Within r2SCAN, ordered Sr₀.₈Ca₀.₂O (space group C2/m, #12) is found to have a shear modulus of 62 GPa and a Young's modulus of 154 GPa.
Within HSE06, Gd3 La1 O36 Ta12 (space group Cm, #8) is found to have a calculated band gap with spin-orbit coupling of 4.79 eV.
Br3 Ca1 Tl1 (space group Cmcm, #63) was studied in r2SCAN's harmonic phonons, and in part a learned potential's expansion of a structure that it relaxed and DFT didn't, where its zero-point shift of the gap, with r2SCAN's phonons equals -194 meV, its shift of the gap at 300 K from the static crystal's, with r2SCAN's phonons equals -456 meV and its change of the gap with temperature near 300 K, with r2SCAN's phonons equals -1.150 meV/K.
Al1 Ta3 (space group Pm-3n, #223) (no spin) was studied in r2SCAN, where its volume equals 17.4 Å³/atom.
As measured, CdTe (F-43m) has a cohesive energy of 99 kcal/mol. As measured, CdTe (zinc blende, F-43m) has a density of 5.8 g/cm³. sphalerite-type CdTe (no spin) was studied in r2SCAN+rVV10, where its density equals 5.72 g/cm³ and its cohesive energy equals 2.42 eV/atom.
Within r2SCAN+rVV10, As1 O2 Tl1 (space group Cc, #9) is found to have a shear modulus of 9 GPa and a Young's modulus of 25 GPa.
Measurements on ZnCr2S4 (Fd-3m) find a volume of 17.72 Å³/atom (diffraction). kalininite (ZnCr₂S₄) was studied in r2SCAN, where its volume equals 17.9 Å³/atom.
Within PBEsol+U+V, C16 Co15 O48 Sn1 (space group R-3, #148) (element: Co) is found to have a mean U by linear response of 7.84 eV, a mean V to the ligands by linear response of 0.95 eV and a d share of the valence-band top by PBEsol+U+V of 2 %.
Within r2SCAN, ordered Sc₁.₅Al₀.₅N (space group P6₃/mmc, #194) is found to have a density of 3.62 g/cm³, an energy above competing phases of 60 meV/atom, a cohesive energy of 5.78 eV/atom and a states at Fermi level of 0.35 per eV per atom.
Ge1 Ta1(001) (space group Pnma, #62) was studied in r2SCAN, where its surface energy equals 1.12 J/m2.
Within HSE06, As7 Bi1 S48 Sb24 (space group Cm, #8) is found to have a calculated band gap with spin-orbit coupling of 1.66 eV.
Bi1 Se3 Tb1 (space group R3m, #160) was studied in r2SCAN+rVV10, where its energy of formation equals -1.28 eV/atom.
Within G₀W₀@HSE06, Cs2 Ga2 O7 Sb2 (space group P-3m1, #164) (start: HSE06) is found to have a least direct gap by G0W0 from HSE06 of 6.24 eV and an excess of the least direct gap over the band gap by G0W0 from HSE06 of 0.08 eV.
double perovskite Ba₂ScNbO₆ was studied in r2SCAN, where its shear modulus equals 101 GPa and its Young's modulus equals 250 GPa.
The (10-11) surface of KSbTe2 (space group R-3m) was studied in r2SCAN, where its surface energy equals 0.19 J/m2.
Dy2 O7 Sn2 (space group Fd-3m, #227) (face: (1 0 0)) was studied in a search for surface states (r2SCAN) (remark: 4f levels left out), where its calculated part of the gap that surface states fill equals 2.34 eV, its calculated reach of filled surface states into the gap equals 0.25 eV and its calculated reach of empty surface states into the gap equals 2.09 eV.
Cd2 Cu1 In1 Se4 (space group I-42m, #121) was studied in r2SCAN+rVV10, where its energy of formation equals -0.62 eV/atom.
layered perovskite Sr₂Nb₂O₇ (space group Cmc2₁, #36) was studied in r2SCAN, where its shear modulus equals 62 GPa and its Young's modulus equals 155 GPa.
Within r2SCAN+rVV10, Ge1 N3 Sc4 (space group P6₃/mmc, #194) is found to have a density of 4.62 g/cm³, an energy above competing phases of 31 meV/atom, a cohesive energy of 6.30 eV/atom and a states at Fermi level of 0.14 per eV per atom.
Within r2SCAN, Mn2 Ta1(0001) (space group P6₃/mmc, #194) is found to have a surface energy of 2.84 J/m2.
Bi4 Mg1 Te7 (space group P-3m1, #164) was studied in HSE06+D3, where its volume equals 31.1 Å³/atom.
C3 Ti2 W2(31-1) (space group C2/m, #12) was studied in the study of adsorption in the RPA (on RPBE's orbitals and structures), where its energy of CO on one atom less that at its best other site, in the RPA equals 0.43 eV.
Within derived from HSE06+D3, and from the study of self-trapping (r2SCAN+rVV10, with the carrier's self-interaction removed), with any spin-orbit correction, O7 Se1 Te2 (space group Pmn2₁, #31) is found to have a calculated band gap, with any spin-orbit shift, less the depth of the self-trapped hole's level of 3.03 eV.
A P_Se center in ordered MgTe₀.₅Se₀.₅ (space group R3m, #160) was studied in r2SCAN+rVV10, against HSE06's band edges, where its defect's acceptor level, above the valence-band top equals 0.95 eV, its defect's deepest level, from the nearer band edge equals 0.95 eV, its peak of the defect's emission equals 1.25 eV and its defect's classical barrier to capture equals 0.90 eV.
Experiment gives Co2NbGa (Fm-3m) a volume of 13.17 Å³/atom (diffraction). Heusler Co₂NbGa was studied in r2SCAN, where its volume equals 13.0 Å³/atom.
As32 Be16 Si15 Sn1 (space group I-4, #82) was studied in r2SCANh, where its energy of formation equals -0.31 eV/atom.
Within PBEsol, gittinsite (CaZrSi₂O₇) is found to have a shear modulus of 62 GPa and a Young's modulus of 161 GPa.
Within r2SCAN, Cu1 Te31 Zr32 (space group Cm, #8) is found to have a density of 7.31 g/cm³, an energy above competing phases of 54 meV/atom, a cohesive energy of 4.97 eV/atom and a states at Fermi level of 0.41 per eV per atom.
Mg4CdTe5 (space group P3m1) was studied in r2SCAN, where its density equals 4.13 g/cm³, its energy above competing phases equals 1 meV/atom and its cohesive energy equals 2.89 eV/atom.
Within r2SCAN, wurtz-stannite Ag₂HgGeS₄ is found to have a calculated least direct gap of 0.62 eV.
Co1 Pd1 V6(321) (space group Pm-3, #200) was studied in r2SCAN, where its work function equals 4.03 eV.
Ir2 Pr1 Zn4 (space group P4₂/mnm, #136) was studied in r2SCAN+rVV10 (remark: 4f levels left out), where its calculated band gap equals 0.00 eV.